DFT results

We ran LDA on Ti₂Ru₂CN in Imm2 and found that its average DOS within approximately ±0.2 eV of the Fermi level is 0.625 states/eV per atom.

We ran GGA-PBEsol on Rb₂KAu₃Bi₂ in R-3m (at 3 GPa) (remark: doubtful) and found that its mean electronic dielectric constant ε_∞ is 15.05 and its n_∞ (orientational average) is 3.880.

When MgIn₃ in Pm-3m is calculated with SCAN (remark: doubtful), the average band velocity magnitude at E_F is 13.42 10⁵ m/s.

When Sb2O2S in C2/c is calculated with TASK, the hole effective mass (harmonic mean over directions) is 1.100 m_e.

We ran DD-r2SCANH on Sn3TeSe5 in R3 (-1.5% biaxial strain in the (0001) plane) and found that its theoretical minimum direct band gap is 1.268 eV.

When NbGa₃ in I4/mmm is calculated with HSE, the average volume per atom is 15.7 Å³/atom. Experiment gives it a volume of 15.69 Å³/atom (diffraction).

When Cu₃VS₃Te in R3m is calculated with MS2, the theoretical minimum direct band gap is 1.414 eV.

We ran RS-DDH on GeAsSe in Pnna (+0.75% uniaxial deformation along [010]) and found that its theoretical minimum direct band gap is 2.247 eV.

When tetragonal barium tungstate is calculated with r2SCAN+rVV10, the average volume per atom is 16.5 Å³/atom.

When GaAl₂P₂As in P3m1 (at 1.5 GPa) is calculated with GGA-PBEsol, the lowest q = 0 optical phonon frequency ν_opt (minus sign if imaginary) is 64.74 1/cm, the Tr(κ_L)/3 at 300 K is 38.99 W m-1 K-1, the κ_L (⊥ c, 300 K) is 43.20 W m-1 K-1, the c-axis phonon thermal conductivity κ_ph at T = 300 K is 30.58 W m-1 K-1 and the average lattice thermal conductivity of the isotopically pure crystal at 300 K is 39.53 W m-1 K-1.

When tetragonal yttrium oxyfluoride is calculated with r²SCAN, the theoretical band-gap energy is 5.59 eV. In experiments on YOF (R-3m), the band gap is 7.2 eV (powder).

We ran GGA-PBEsol on TiV₃O₆ in R3 (remark: doubtful) and found that its formation enthalpy is -2.52 eV/atom.

When Mg₂Y₆Ga₃Si in I4mm is calculated with GGA-PBEsol, the average volume per atom is 23.1 Å³/atom.

We ran SevenNet-0 (machine-learned potential) on In₃NAs₂ in P3m1 (+3% uniaxial deformation along [0001]) and found that its strain energy is 4.297 meV/atom and its σ_uniaxial (tensile > 0) is 1.898 GPa.

We ran PET-OMat-S (machine-learned potential) on Y₆Co₄NiPd in I4/mmm (uniaxial [100] strain of +2.4%, laterally clamped) and found that its strain energy is 4.347 meV/atom and its σ_uniaxial (tensile > 0) is 2.920 GPa.

When TiMoSi₂ in Pmm2 is calculated with MGGAC, the average DOS within approximately ±0.2 eV of the Fermi level is 0.417 states/eV per atom and the average band velocity magnitude at E_F is 5.674 10⁵ m/s.

When Sr₂PdPtH₈ in C2/m is calculated with HSE12+SOC, the theoretical band-gap energy is 2.56 eV.

We ran r2SCAN+rVV10 on KH₄WNS₄ in I-4 and found that its average volume per atom is 19.4 Å³/atom.

When MgGeAs2O8 in C2/m is calculated with AFQMC, the E_coh per atom is 4.586 eV/atom.

We ran vdW-DF-cx on Pt₂FePd₅ in I4/mmm (remark: doubtful: it includes the strain energy of another functional's geometry) and found that its energy of mixing ΔE_mix (reference states: PtPd₃ and PtFe₃, both in space group Pm-3m) is -45.01 meV/atom.

We ran PET-OMAD-S+D3(BJ) (machine-learned potential) on magnesium metasilicate in C2/m (+0.8% biaxial strain parallel to (001)) and found that its strain energy is 1.266 meV/atom and its avg. in-plane stress (+ = tension) is 2.524 GPa.

We ran PET-OMat-S (machine-learned potential) on TaRhPb in F-43m and found that its lowest q = 0 optical phonon frequency ν_opt (minus sign if imaginary) is 133.1 1/cm.

When cubic spinel cadmium indate is calculated with GGA-PBEsol (remark: without LO-TO splitting), the ω_max(Γ) is 581 1/cm.

We ran GGA-PBEsol on VTaC₂ in P4mm and found that its formation enthalpy is -0.56 eV/atom.